At the r2SCAN meta-GGA level, a (010) film of Ta3Al (about 10 Å thick (on the ordered crystal's own axes)) shows a work function of 4.47 eV.
At the HISS+SOC level, the AuCsSe₃(001) surface in C2/c (7.1 Å thin film) shows an ionization energy of 5.67 eV.
According to r2SCAN meta-GGA, the ZrSc₂N₃(10-10) surface in P-3m1 (5.5 Å thin film) has a density of states within about 0.2 eV of the Fermi level of 0.252 states/eV per atom.
At the vdW-DF2 level, a neutral Ti antisite on the Ir site (Ti_Ir) in Ir₂Ti₃Ge₃ in P-62m (24-atom supercell, elemental reference states) shows a formation energy of 1.60 eV.
According to r2SCAN+SOC, the BiAgBa(11-20) surface in P-6m2 (4.9 Å thin film) has an ionization energy of 3.17 eV.
At the HSE06 hybrid DFT level, the (100) surface of CsRbTlSb in Imm2 (9.2 Å film) shows a calculated band gap of 0.83 eV.
According to DFT-LDA, ZnCoZr in P-62m has a density of states within about 0.4 eV of the Fermi level of 0.837 states/eV per atom.
According to BEEF-vdW, Hf incorporated on the Mo sublattice (Hf_Mo) (next to 6 Mo, 4 Nb and 4 Ti) in Mo₃NbTi₂ in C2 (sublattice concentration 1/12) (remark: doubtful: it includes the strain energy of another functional's geometry) has a substitution energy of 0.63 eV.
According to DFT (PBEsol), the (110) surface of TaRhAl2 in P4/mmm (8.3 Å film) has a density of states within about 0.2 eV of the Fermi level of 0.545 states/eV per atom.
At the r2SCAN+D3(BJ) level, SbS2 in C2/m shows a calculated band gap of 1.31 eV.
At the HSE06 hybrid DFT level, Tl5BiTe4 in C2/m shows a formation energy of -0.31 eV/atom.
According to HSE06 hybrid DFT, the SnRbCl₃(100) surface in P2₁/m (10.9 Å thin film) has an ionization energy of 6.54 eV.
At the PET-OMat-S (machine-learned potential) level, ordered InP₀.₅Sb₀.₅ in P-3m1 shows a bulk modulus of 50 GPa.
At the r2SCAN meta-GGA level, Ge incorporated on the Ti sublattice (Ge_Ti) in C15 Co₂Ti in Fd-3m (sublattice concentration 1/8) shows a density of states within about 0.4 eV of the Fermi level of 1.002 states/eV per atom, a spin polarisation near the Fermi level of -35.06 %, a net spin moment of the cell of 17.08 μB and a largest spin moment on one atom of 1.548 μB.
At the HSE06 hybrid DFT level, the Zn₂MgO₃(110) surface in C222₁ (12.9 Å thin film) shows a calculated band gap of 2.94 eV. In the lab, Zn2MgO3 (alloy, P63mc) shows a band gap of 3.99 eV (film, optical transmission).
At the optPBE-vdW level, Hf₅C₄N in Immm shows a density of states within about 0.2 eV of the Fermi level of 0.147 states/eV per atom.